Computed values

Compound  Symmetry  System  experiment  Method  Remark  Result
Ge2HfNbO8  C222  +2.4% [010] uniaxial strain  -  PBE  -  DOS within ~0.4 eV of E_F 0.228 states/eV per atom; strain energy 1.981 meV atom⁻¹; uniaxial stress (tension positive) 2.294 GPa
pentaniobium trisilicide  I4/mcm  +3% (001) biaxial strain, out-of-plane dimension fixed  -  PBE  -  DOS within ~0.4 eV of E_F 0.455 states/eV per atom
Co3NiRuSi10  Imm2  +1% equibiaxial strain in (001)  -  r2SCAN  -  DOS within ~0.4 eV of E_F 0.339 states/eV per atom; strain energy 2.233 meV atom⁻¹; average in-plane normal stress (+ tensile, − compressive) 2.692 GPa
CrN  I4/mmm  +2.4% biaxial strain in the (001) plane, other dimensions held  -  r2SCAN  doubtful  DOS within ~0.4 eV of E_F 0.128 states/eV per atom
rhenium ditelluride  Pa-3  -  -  rev-vdW-DF2  -  DOS within ~0.4 eV of E_F 1.024 states/eV per atom; ΔE relative to R3m 35.94 meV atom⁻¹
As3Cr2Hg4I3  Pm  -  -  PBEsol  -  DOS within ~0.4 eV of E_F 0.242 states/eV per atom; spin polarisation near the Fermi level 69.81 %; maximum spin magnetic moment on a single atom 3.774 μB
Si3TaV4  I4/mcm  -  -  revTPSS  -  DOS within ~0.4 eV of E_F 0.732 states/eV per atom
GeSi6C6Sn  R3m  +2% uniaxial strain along [11-20]  -  LDA  -  DOS within ~0.4 eV of E_F 0.118 states/eV per atom
Ir2O8RuW  Cmmm  +1% (010) biaxial strain, out-of-plane dimension fixed  -  r2SCAN  -  DOS within ~0.4 eV of E_F 0.367 states/eV per atom
S3SeV2  P-6m2  P-6m2 ordered phase, 20% dissimilar pairs  -  PBE+D3(BJ)  -  DOS within ~0.4 eV of E_F 0.503 states/eV per atom; spin polarisation near the Fermi level -14.61 %; maximum spin magnetic moment on a single atom 0.767 μB; configurational energy (P3m1 ordering taken as zero) 0.192 meV atom⁻¹
WMo3S8  Pm  -  -  LDA  -  DOS within ~0.4 eV of E_F 0.325 states/eV per atom
Pb3Sn2HgS6  P4mm  at 0.5 GPa  -  r2SCAN+rVV10  -  DOS within ~0.4 eV of E_F 0.166 states/eV per atom
Cr2N7Ta4V  C2/m  -  -  r2SCAN  -  DOS within ~0.4 eV of E_F 0.359 states/eV per atom; spin polarisation near the Fermi level 15.62 %; maximum spin magnetic moment on a single atom 2.278 μB
Cr2N2NbW  P4/nmm  +1.5% (100) biaxial strain, out-of-plane dimension fixed  -  PBE  -  DOS within ~0.4 eV of E_F 0.468 states/eV per atom; strain energy 9.860 meV atom⁻¹; average in-plane normal stress (+ tensile, − compressive) 9.228 GPa
NbMo2ReS8  P-6m2  -  -  PBE+D3(BJ)  -  DOS within ~0.4 eV of E_F 0.395 states/eV per atom; spin polarisation near the Fermi level 9.02 %; maximum spin magnetic moment on a single atom 0.359 μB
Hf3NbO8  P-4m2  -2% equibiaxial strain in (001)  -  PBE  doubtful: the average over energy may be far from the value at the Fermi level itself, and can even change the other way  DOS within ~0.4 eV of E_F 0.270 states/eV per atom
Pt2SSe3  P1  -  -  PW91  -  DOS within ~0.4 eV of E_F 0.222 states/eV per atom
Au4Cr  I4/m  FM  Au4Cr (Au4X structure, I4/m): ordered moment 3.2 μB (for Cr, literature magnetic measurement)  PBE  -  DOS within ~0.4 eV of E_F 0.540 states/eV per atom; spin polarisation near the Fermi level 37.40 %; maximum spin magnetic moment on a single atom 3.548 μB
C14 Mn2Ta  -  +0.8% equibiaxial strain in (0001)  -  PBEsol  -  DOS within ~0.4 eV of E_F 1.434 states/eV per atom; strain energy 2.159 meV atom⁻¹; average in-plane normal stress (+ tensile, − compressive) 3.566 GPa
Cu5In3O4  Cm  -  -  PBEsol  doubtful: the average over energy may be far from the value at the Fermi level itself, and can even change the other way  DOS within ~0.4 eV of E_F 0.203 states/eV per atom
Al8Co3Cu3Pt2  Pmm2  +1.2% equibiaxial strain in (001)  -  r2SCAN  -  DOS within ~0.4 eV of E_F 0.289 states/eV per atom; spin polarisation near the Fermi level -0.48 %; maximum spin magnetic moment on a single atom 0.929 μB
Mo5N8W3  Pmm2  Pmm2 ordered phase, 31% dissimilar pairs  -  LDA  -  DOS within ~0.4 eV of E_F 0.365 states/eV per atom; configurational energy (Pm ordering taken as zero) -36.67 meV atom⁻¹
Te  C2/m  -  -  MS2  doubtful: the k-mesh, or the interpolation on it, may be too coarse  DOS within ~0.4 eV of E_F 0.443 states/eV per atom
Pb2Ge5Si5  P3m1  +1.6% biaxial strain in the (0001) plane  -  LAK  -  DOS within ~0.4 eV of E_F 0.048 states/eV per atom